{"formula": "HfWTi₂O₈", "sg": "Cmm2", "xc": "SevenNet-0 (machine-learned potential)", "volume [Å³ per atom]": 11.6}
{"formula": "RbAu4In6", "sg": "P-6m2", "xc": "PET-OMat-S (machine-learned potential)", "volume [Å³ per atom]": 24.6, "experimental value": "volume 23.05 Å³/atom (293 K, diffraction)"}
{"formula": "vanadium nitride (VN)", "sg": "P4/nmm", "xc": "DFT (PBE)", "volume [Å³ per atom]": 8.8, "experimental value": "VN (Fm-3m): volume 8.79 Å³/atom (diffraction)"}
{"formula": "rhombohedral bismuth", "sg": "R3̄m", "xc": "DFT (PBEsol)", "volume [Å³ per atom]": 34.4, "experimental value": "volume 35.39 Å³/atom (diffraction)"}
{"formula": "corundum-type indium(III) oxide", "sg": "R3̄c", "xc": "DFT (PBE)", "volume [Å³ per atom]": 13.2, "experimental value": "volume 12.61 Å³/atom (diffraction)"}
{"formula": "Pb₃ZrNb₂O₉", "sg": "P4/mmm", "case": "under biaxial strain of +1% in the (001) plane", "xc": "DFT (PBEsol)", "volume [Å³ per atom]": 13.7}
{"formula": "CdZnO2", "sg": "P4/mmm", "xc": "DFT (PBE)", "volume [Å³ per atom]": 12.1}
{"formula": "Mg₄Ag₃Au", "sg": "Im3̄m", "case": "under biaxial strain of -2.25% in the (001) plane", "xc": "DFT (r2SCAN)", "volume [Å³ per atom]": 17.6}
{"formula": "Pb₆S₃SeTe₂", "sg": "C2/m", "xc": "PET-OMAD-S (machine-learned potential)", "volume [Å³ per atom]": 28.6}
{"formula": "indium (In)", "sg": "Im3̄m", "case": "ε_[111] = -1%, uniaxial", "xc": "DFT (PBEsol)", "volume [Å³ per atom]": 26.0, "experimental value": "unstrained In (I4/mmm): volume 25.49 Å³/atom (diffraction)"}
{"formula": "PbSi₄CGe₄", "sg": "Imm2", "case": "under biaxial strain of +2% in the (001) plane", "xc": "PET-MAD-S 1.6 (machine-learned potential)", "volume [Å³ per atom]": 21.0}
{"formula": "K₂CaSiO₄", "sg": "I4̄2m", "xc": "DFT (r2SCAN)", "volume [Å³ per atom]": 16.3}
{"formula": "9R-BaMnO3", "sg": "R-3m", "xc": "DFT (PBEsol)", "remark": "not the ground state", "volume [Å³ per atom]": 12.8, "experimental value": "volume 12.93 Å³/atom (diffraction)"}
{"formula": "ordered Ga₀.₅Al₀.₅As", "sg": "R3m", "xc": "DFT (PBEsol)", "volume [Å³ per atom]": 22.8}
{"formula": "hafnium germanate (HfGeO₄)", "sg": "P4̄2₁m", "xc": "PBE+U", "volume [Å³ per atom]": 11.3, "experimental value": "HfGeO4 (I41/a): volume 10.34 Å³/atom (diffraction)"}
{"formula": "AlInPAs", "sg": "R3m", "case": "under biaxial strain of +1.6% in the (112̄0) plane", "xc": "PET-OMat-S (machine-learned potential)", "volume [Å³ per atom]": 25.5}
{"formula": "ordered Ga₀.₅Al₀.₅N", "sg": "P3m1", "case": "under biaxial strain of -0.75% in the (112̄0) plane", "xc": "DFT (r2SCAN)", "volume [Å³ per atom]": 10.8}
{"formula": "HfSnO4", "sg": "P2/c", "xc": "DFT (PBE)", "volume [Å³ per atom]": 12.4}
{"formula": "Pb2AlNbO6", "sg": "P4/mmm", "xc": "DFT (LDA)", "volume [Å³ per atom]": 11.9}
{"formula": "LiHf₅", "sg": "P6̄2m", "xc": "DFT (PBEsol)", "volume [Å³ per atom]": 20.7}
{"formula": "ScCu2", "sg": "I4/mmm", "xc": "DFT (PBE)", "volume [Å³ per atom]": 15.2}
{"formula": "Mn₆AuAlC₂", "sg": "P4/mmm", "xc": "PET-OMat-S (machine-learned potential)", "volume [Å³ per atom]": 11.6}
{"formula": "delta2-molybdenum mononitride", "xc": "PET-OMat-S (machine-learned potential)", "volume [Å³ per atom]": 10.0, "experimental value": "MoN (P63mc): volume 10.01 Å³/atom (diffraction)"}
{"formula": "tetragonal CsAuCl3 perovskite", "sg": "I4/mmm", "xc": "DFT (PBEsol)", "volume [Å³ per atom]": 29.0, "experimental value": "volume 30.49 Å³/atom (diffraction)"}
{"formula": "Ga₃AlP₃Sb", "sg": "P3m1", "case": "under biaxial strain of -3% in the (101̄0) plane", "xc": "PET-OMAD-S+D3(BJ) (machine-learned potential)", "volume [Å³ per atom]": 20.7}
{"formula": "Sr₂ZrRuO₆", "sg": "P4/mbm", "xc": "DFT (LDA)", "volume [Å³ per atom]": 12.4}
{"formula": "ZnCu₂P₂", "sg": "I4/mmm", "xc": "PBE+D3(BJ)", "volume [Å³ per atom]": 14.3}
{"formula": "Pb2ZrTiO6", "sg": "R3m", "xc": "MACE-MPA-0+D3(BJ) (machine-learned potential)", "volume [Å³ per atom]": 13.7}
{"formula": "ordered ZnS₀.₂Se₀.₈", "sg": "R3m", "case": "under biaxial strain of +1% in the (0001) plane", "xc": "PET-MAD-S 1.6+D3(BJ) (machine-learned potential)", "volume [Å³ per atom]": 22.0}
{"formula": "TaMo₂ReS₈", "sg": "Pmm2", "case": "under biaxial strain of -1% in the (010) plane", "xc": "rev-vdW-DF2", "volume [Å³ per atom]": 17.5}
{"formula": "KSrCO3F", "sg": "P-6m2", "case": "+1.5% uniaxial strain along [0001]", "xc": "PBE+D3(BJ)-ATM", "volume [Å³ per atom]": 16.4, "experimental value": "unstrained KSrCO3F (P-6m2): volume 16.07 Å³/atom (293 K, diffraction)"}
{"formula": "chalcopyrite MgSiN2", "sg": "I-42d", "xc": "MACE-MPA-0+D3(BJ) (machine-learned potential)", "volume [Å³ per atom]": 10.5}